DFT results

3C-silicon carbide (space group F-43m, no. 216) by PBE -> mean electronic dielectric constant ε_∞ 6.956, static refractive index n(0) averaged over directions 2.637, birefringence (n_e − n_o) 0.000 [expt.: electronic permittivity = 6.52 (3C, index squared extrapolated to zero photon energy, refractive index extrapolation), refractive index = 2.7 (3C, 300 K); SiC (α (4H or 6H)): size of the birefringence = 0.043 (single crystal, at 589 nm)]
cubic boron nitride by LDA -> mean electronic dielectric constant ε_∞ 4.563, static refractive index n(0) averaged over directions 2.136, birefringence (n_e − n_o) 0.000 [expt.: electronic permittivity = 4.5 (cubic, 300 K), refractive index = 2.117 (zincblende, visible range); BN (hexagonal layered (hBN), P63/mmc): size of the birefringence = 0.9 (single crystal, at 250 nm, optically negative, imaging spectroscopic ellipsometry)]
gamma-GaSe (space group R3m) by PBE+D3(BJ) (remark: doubtful) -> mean electronic dielectric constant ε_∞ 8.046, static refractive index n(0) averaged over directions 2.837 [expt.: GaSe (phase not stated): electronic permittivity = 6.55, refractive index = 3 (at 514 nm)]
orthorhombic ordered In0.5Al0.5P0.5As0.5 (space group Pmm2, no. 25), +1% uniaxial strain along [001] by PBEsol (remark: doubtful) -> mean electronic dielectric constant ε_∞ 10.69, static refractive index n(0) averaged over directions 3.269
orthorhombic Hf3Ge3N8 (space group Imm2, no. 44) by PBEsol (remark: doubtful) -> mean electronic dielectric constant ε_∞ 8.904, static refractive index n(0) averaged over directions 2.984
ScSnSe2I (space group I-4m2), +1% uniaxial strain along [001] by PBE (remark: doubtful) -> mean electronic dielectric constant ε_∞ 11.62, static refractive index n(0) averaged over directions 3.409
cubic rubidium bromide (space group F-43m, no. 216) by PBEsol -> mean electronic dielectric constant ε_∞ 2.054, static refractive index n(0) averaged over directions 1.433, birefringence (n_e − n_o) 0.000 [expt.: RbBr (NaCl structure, Fm-3m): electronic permittivity = 2.33 (square of refractive index), refractive index = 1.5528 (at 589 nm, 298 K)]
tetragonal ordered In0.25Ga0.25Al0.5N (space group P-42m, no. 111), +6.75% shear strain between [110] and [001] by PBE+D3(BJ) -> mean electronic dielectric constant ε_∞ 5.689, static refractive index n(0) averaged over directions 2.385
wurtzite aluminum antimonide, +0.5% biaxial strain in the (11-20) plane by PBE (remark: doubtful) -> mean electronic dielectric constant ε_∞ 11.88, static refractive index n(0) averaged over directions 3.447 [expt.: unstrained AlSb (F-43m): electronic permittivity = 10.24, refractive index = 3.445 (at the band-gap energy)]
tetragonal ordered AlAs0.5Sb0.5 (space group P-4m2, no. 115) by PBE (remark: doubtful) -> mean electronic dielectric constant ε_∞ 11.56, static refractive index n(0) averaged over directions 3.400
layered hexagonal aluminum nitride (space group P6_3/mmc, no. 194) by PBE -> mean electronic dielectric constant ε_∞ 4.617, static refractive index n(0) averaged over directions 2.149, birefringence (n_e − n_o) 0.106 [expt.: AlN (P63mc): electronic permittivity = 4.6, refractive index = 2.1 (infrared)]
HgZnSiTe4 (space group I-4) by PBE (remark: doubtful) -> mean electronic dielectric constant ε_∞ 10.21
ZnIn2Se4 (space group I-4) by PBE (remark: doubtful) -> mean electronic dielectric constant ε_∞ 7.779, static refractive index n(0) averaged over directions 2.789 [expt.: ZnIn2Se4 (I-4): electronic permittivity = 6.84 (film, nanostructure, transmittance and reflectance)]
monoclinic LiBeN (space group P2_1/c, no. 14) by PBEsol -> mean electronic dielectric constant ε_∞ 4.538, static refractive index n(0) averaged over directions 2.130
trigonal ordered Hg0.25Zn0.75S (space group P3m1, no. 156), +1.5% biaxial strain in the (0001) plane by PBE (remark: doubtful) -> mean electronic dielectric constant ε_∞ 6.953, static refractive index n(0) averaged over directions 2.637
orthorhombic bismuth oxide bromide (space group Pnma, no. 62) by r2SCAN+D4 -> mean electronic dielectric constant ε_∞ 5.745, static refractive index n(0) averaged over directions 2.397 [expt.: BiOBr (layered BiOBr, P4/nmm): refractive index = 2.2 (nanostructure, at 1550 nm, in the basal plane, spectral ellipsometry)]
BiScO3 (space group P3m1) by LDA -> mean electronic dielectric constant ε_∞ 6.989
orthorhombic YIn2N3 (space group Immm, no. 71) by PBEsol (remark: doubtful) -> mean electronic dielectric constant ε_∞ 10.04, static refractive index n(0) averaged over directions 3.168
trigonal indium(III) oxide (space group P-3m1, no. 164) by PBE (remark: doubtful) -> mean electronic dielectric constant ε_∞ 6.857, static refractive index n(0) averaged over directions 2.619 [expt.: In2O3 (Ia-3): electronic permittivity = 3.95; In2O3 (cubic, Tl2O3 type, Ia-3): refractive index = 2.08 (at 589.3 nm)]
ScInAl2N4 (space group P3m1), at 4.5 GPa by PBE -> mean electronic dielectric constant ε_∞ 5.814, static refractive index n(0) averaged over directions 2.411
orthorhombic ordered Ba0.5Sr0.5HfO3 (space group Imm2, no. 44), at 5 GPa by PBEsol -> mean electronic dielectric constant ε_∞ 4.639, static refractive index n(0) averaged over directions 2.154
cubic aluminium phosphide, at 6 GPa by PBEsol -> mean electronic dielectric constant ε_∞ 8.280, static refractive index n(0) averaged over directions 2.877, birefringence (n_e − n_o) 0.000 [expt.: AlP (F-43m) at ambient pressure: electronic permittivity = 7.54, refractive index = 3.03 (near band-gap wavelength)]
GeSiO4 (space group Cmmm) by PBE+D3(BJ) -> mean electronic dielectric constant ε_∞ 3.860
orthorhombic titanium orthosilicate (space group Cmmm, no. 65), -0.8% biaxial strain in the (001) plane by PBE (remark: doubtful) -> mean electronic dielectric constant ε_∞ 5.721
defect chalcopyrite zinc indium telluride by PBEsol (remark: doubtful) -> mean electronic dielectric constant ε_∞ 11.11, static refractive index n(0) averaged over directions 3.332
willemite-II Si3N4 (space group I-43d) by RPBE+D3 -> mean electronic dielectric constant ε_∞ 4.645 [expt.: Si3N4 (amorphous): electronic permittivity = 3.8]
trigonal CaMg2Sb2 (space group P-3m1, no. 164), +1.2% uniaxial strain along [1-100] by PBE (remark: doubtful) -> mean electronic dielectric constant ε_∞ 10.71, static refractive index n(0) averaged over directions 3.272
rock-salt sodium fluoride by PBE -> mean electronic dielectric constant ε_∞ 1.852, static refractive index n(0) averaged over directions 1.361, birefringence (n_e − n_o) 0.000 [expt.: electronic permittivity = 1.74, refractive index = 1.327 (villiaumite, at 589 nm)]
rhombohedral Li4PCl (space group R-3m, no. 166) by PBEsol (remark: doubtful) -> mean electronic dielectric constant ε_∞ 4.804, static refractive index n(0) averaged over directions 2.192
orthorhombic ordered Ba0.5Ca0.5TiO3 (space group Amm2, no. 38) by PBE -> mean electronic dielectric constant ε_∞ 5.665, static refractive index n(0) averaged over directions 2.380
hexagonal ordered Sn0.5Si0.5C (space group P6_3mc, no. 186), -1.5% uniaxial strain along [0001], other dimensions held by PBEsol -> mean electronic dielectric constant ε_∞ 8.329
rhombohedral In2AlN3 (space group R3, no. 146) by PBE (remark: doubtful) -> mean electronic dielectric constant ε_∞ 7.380, static refractive index n(0) averaged over directions 2.716